Q: What does DFT-r2SCAN give for monoclinic NaSn3Se6 (P21/m)?
A: The volume is 27.3 Å³ per atom.

Task: estimate the r2SCAN+rVV10 result for tetragonal NaAlSe2 (I4/mcm).
Answer: shear modulus 16 GPa and Young's modulus 41 GPa

Q: What does DFT-HSE06 give for orthorhombic CdGe2O5 (Cmcm)?
A: The calculated least direct gap is 3.61 eV, the calculated band gap with spin-orbit coupling is 3.20 eV, the density is 5.96 g/cm³ and the energy above competing phases is 116 meV/atom.

Task: estimate the DFT-HSE06 result for orthorhombic Sr2Nb2O7 (Cmc21).
Answer: calculated least direct gap 4.41 eV
As measured, it has an optical gap of 3.87 eV (at an unstated temperature, by diffuse reflectance, on a powder).

Task: estimate the r2SCAN+rVV10 result for the (001) surface plane of monoclinic Ga7BSe20 (Cm).
Answer: surface energy 0.24 J/m²

Task: estimate the DFT-r2SCAN result for monoclinic Na2Ca3Si3O10 (C2/c).
Answer: magnetic moment 0.00 μB per atom

Q: What does DFT-r2SCAN give for a boron interstitial (B_i) in triclinic CaGd4O7 (P-1)?
A: The binding energy of one added B atom is -4.04 eV, the volume that one added B atom takes up is 6.9 Å³ and the change of the cell's net moment with one B atom added is 1 μB.

Q: What does DFT-r2SCAN give for Fe6CoGe (I4/mmm)?
A: The mean surface energy of the equilibrium shape is 2.22 J/m², the flatness of the equilibrium shape is 1.04, the elongation of the equilibrium shape is 1, the sphericity of the equilibrium shape is 0.96 and the formation energy of a 5 nm particle is 0.139 eV per atom.

Q: What does r2SCAN+U give for monoclinic Ba(VO)2(AsO4)2 (Cc) (remark: the magnetic order is undecided)?
A: The magnetic moment is 0.00 μB per atom.

Task: estimate the DFT-r2SCAN result for the (113) surface of MgZnS2 (P-4m2).
Answer: surface energy 0.78 J/m²

Q: What does DFT-HSE06 give for hexagonal SrCaP2 (P-62m)?
A: The magnetic moment is 0.00 μB per atom.

Task: estimate the DFT-PBEsol result for Co5Ga6 (Immm).
Answer: mean energy of a set of vacancies 0.76 eV

Q: What does r2SCAN's bands with HSE06's correction to the gap (with spin-orbit coupling) give for tetragonal AuInSe2 (I-42m) (temperature: 300, doping: 20)?
A: The calculated band gap with spin-orbit coupling, negative for an overlap is 2.24 eV.

Q: What does DFT-r2SCAN give for orthorhombic Hf3SiC (Cmcm)?
A: The bulk modulus is 172 GPa.

Task: estimate the DFT-r2SCAN result for hexagonal FeAl6Ge2 (P-62m).
Answer: calculated band gap 0.00 eV

Task: estimate the DFT-r2SCAN result for MoPt2-type VPt2 (Immm).
Answer: calculated band gap 0.00 eV

Q: What does DFT-r2SCAN give for orthorhombic BaPbSi2O6 (Cmcm)?
A: The density is 5.26 g/cm³, the energy above competing phases is -18 meV/atom and the cohesive energy is 5.95 eV/atom.

Task: estimate the Boltzmann equation in r2SCAN result for Rb2Zn5As4 (Cmcm) (temperature: 300).
Answer: mean lattice thermal conductivity at 300 K by the Boltzmann equation in r2SCAN 1.45 W/(m K), lattice thermal conductivity in its worst direction at 300 K by the Boltzmann equation in r2SCAN 1.10 W/(m K), ratio of the best direction's lattice thermal conductivity to the worst's at 300 K by the Boltzmann equation in r2SCAN 1.50, mean width of the phonons, as a share of their frequency, at 300 K by the Boltzmann equation in r2SCAN 4.83 % and share of the lattice thermal conductivity that is tunnelling between modes at 300 K by the Boltzmann equation in r2SCAN 18.98 %

Task: estimate the DFT-r2SCAN result for the (10-1) surface plane of triclinic AgGa7Si8O28 (P1) (remark: may be polar).
Answer: surface energy 1.06 J/m²

Q: What does r2SCAN+rVV10 give for NiSb15Si16Te48 (R3)?
A: The bulk modulus is 26 GPa.

Task: estimate the DFT-HSE06 result for rhombohedral KErTe2 (R-3m) (remark: 4f levels left out).
Answer: calculated band gap 1.95 eV

Q: What does DFT-r2SCAN give for the (01-13) surface plane of trigonal TaVC (P3m1)?
A: The surface energy is 3.03 J/m².

Q: What does r2SCAN+rVV10 give for triclinic Cu2InAlSe3S (P1)?
A: The bulk modulus is 73 GPa.

Task: estimate the DFT-r2SCAN result for orthorhombic InSbSe (Pbam).
Answer: density 5.47 g/cm³, energy above competing phases -15 meV/atom and cohesive energy 2.96 eV/atom